Calculated properties

Compound & Space group & Method & Remark & Result & expt. \\
\hline
AuPt$_2$Te$_3$ & No. 164 & DFT (r2SCAN) & - & average Bader volume per Pt atom 21.0 Å3; average Bader volume per Au atom 23.5 Å3; average Bader volume per Te atom 25.5 Å3 & - \\
Fe$_3$P & No. 82 & DFT (r2SCAN) & - & plasma frequency ω$_p$ 2.33 eV; RMS Fermi velocity 2.28 ×10⁵ m/s; ρλ 26.2 ×10⁻¹⁶ Ω m²; smallest principal plasma frequency 1.92 eV; highest plasma frequency ω$_p$ in any direction 2.98 eV; resistivity × MFP along the best axis 18.4 ×10⁻¹⁶ Ω m² & - \\
Fe$_2$Ra$_3$O$_8$ & No. 166 & r²SCAN+U shifted to the HSE06 gap & - & n$_∞$ 2.27; electronic dielectric constant 5.13; double refraction at long wavelengths 0.431; optical anisotropy Δn (589 nm) 1.117; direct absorption onset at α = 1 μm⁻¹ 1.85 eV; computed absorption onset energy minus bandgap 0.20 eV & - \\
Tb$_2$BaO$_4$ & No. 62 & DFT (r2SCAN) & - & average Bader volume per Ba atom 22.4 Å3; average Bader volume per Tb atom 14.1 Å3; average Bader volume per O atom 15.0 Å3 & - \\
BaSrS$_2$O$_8$ & No. 164 & r²SCAN shifted to the HSE06 gap & - & direct absorption onset at α = 1 μm⁻¹ 7.98 eV; computed absorption onset energy minus bandgap 1.20 eV; direct absorption onset at α = 10 μm⁻¹ 8.80 eV; α at 589 nm (direct transitions only) 0.00 per μm; maximum theoretical PV efficiency for a 0.5-micrometer-thick absorber (direct absorption only) 0.0 % & - \\
W$_3$O$_8$ & No. 55 & r²SCAN+U & One compound that might be among its lowest competing phases, W8O21 (from the Materials Project, space group Pbam, with 116 atoms in its primitive cell), went uncalculated, so the energy above the hull may be too low & energy above hull (E$_{hull}$) 25 meV per atom & - \\
PuRbO$_3$ & No. 221 & r²SCAN+U & - & principal EFG component V$_{zz}$ at the Rb site 0.00 ×10²¹ V/m²; principal EFG component V$_{zz}$ at the Pu site 0.00 ×10²¹ V/m²; principal EFG component V$_{zz}$ at the O site 5.74 ×10²¹ V/m²; quadrupole asymmetry parameter for oxygen 0.00; absolute value of the nuclear quadrupole coupling constant of oxygen 3.55 MHz; frequency of the uppermost O NQR line 1.07 MHz & - \\
ScVO$_8$Se$_2$ & No. 14 & hybrid DFT (HSE06) & - & computed bandgap energy 4.14 eV & - \\
pyrite-type RuS2 & Pa-3 & DFT (r2SCAN) & - & number of electrons in occupied 4d states per Ru atom 7.1; Ru 4d-band center vs. VBM (occupied states) -1.71 eV; number of electrons in occupied 3p states per S atom 4.2; S 3p-band center vs. VBM (occupied states) -4.40 eV & - \\
NpU$_3$Cs$_4$S$_{12}$ & No. 229 & r²SCAN+rVV10 & - & ΔE$_f$ -1.64 eV per atom & - \\
WNi2Si3 & Pmc21 & DFT (r2SCAN) & - & atomic volume 12.8 Å³ per atom & - \\
Na2YPuO4 & P2/m & r²SCAN+U & - & average Bader charge of Na 0.86 e; average Bader charge of Y 2.15 e; average Bader charge of Pu 1.97 e; average Bader charge of O -1.46 e & - \\
Sn2SbSe3 & Immm & r²SCAN+rVV10 & - & density of states at the Fermi level 0.32 per eV per atom & - \\
C12H24Cl2CuN4O18Sr2 & P-1 & r²SCAN+rVV10 & - & magnetisation μ$_{0M}$ 0.018 T & - \\
aurivilliusite (Hg$_2$OI) & - & r²SCAN+rVV10 & - & energy above hull (E$_{hull}$) 0.0 meV per atom; cohesive energy E$_c$ 1.82 eV per atom; mass per unit volume 8.98 g cm⁻³; SOC-corrected formation energy -0.368 eV per atom & - \\
V$_2$Ba$_3$Se$_3$S$_4$ & No. 173 & r²SCAN+rVV10 & - & shear modulus μ 16.0 GPa; elastic modulus 41.8 GPa; ν 0.31; mass per unit volume 4.48 g cm⁻³; K 35.9 GPa; universal elastic anisotropy (A$_U$) 0.24 & - \\
YNbO4 & I41/amd & DFT (r2SCAN) & - & energy above hull (E$_{hull}$) 121 meV per atom; cohesive energy E$_c$ 6.99 eV per atom; mass per unit volume 4.67 g cm⁻³ & YNbO4 (β-fergusonite, C2/c): density 5.57 g/cm³ (calculated from cell) \\
Ga$_4$AuNi$_3$La$_2$ & No. 115 & DFT (r2SCAN) & - & hyperbolic window width 0.00 eV; average interband ε₂ between 800 and 2500 nm 36 & - \\
AgOsTh$_2$ & No. 11 & DFT (r2SCAN) & - & free-carrier plasma energy without interband screening 3.99 eV; minimum unscreened ħω_p over polarizations 3.69 eV; lowest plasmon energy 13.52 eV; percentage of solar radiation absorbed by an opaque slab 41 %; luminous transmittance of a 10 nm thick film 22 %; hyperbolic window width 0.00 eV & - \\
WCo2Pt & I-4m2 & DFT (r2SCAN) & - & real part of the dielectric function at 633 nm 11; imaginary dielectric function ε$_2$(633 nm) 28 & - \\
LuKSe$_2$ & No. 166 & r²SCAN+rVV10 shifted to the HSE06 gap & - & index of refraction at 589 nm for light polarized perpendicular to the c-axis 2.46; refractive index along the c axis at 589 nm 2.30 & - \\
CoAg$_3$Na$_3$Cl$_8$ & No. 166 & r²SCAN+U & - & largest local spin moment inside an integration sphere 2.70 Bohr magnetons & - \\
RbCoC4O4 & C2/c & DFT (r2SCAN) & - & electron DOS effective mass 11 m_e; effective density of states for electrons at T = 300 K 9.1e+20 per cm³; CB1–CB2 separation 0.00 eV; m$_h$ 37 m_e; m$_{dh}$* 19 m_e; effective density of states at the valence band edge at 300 K 2.1e+21 per cm³ & - \\
Al$_2$BaGeS$_6$ & No. 1 & DFT (r2SCAN) & - & computed bandgap energy 3.21 eV & - \\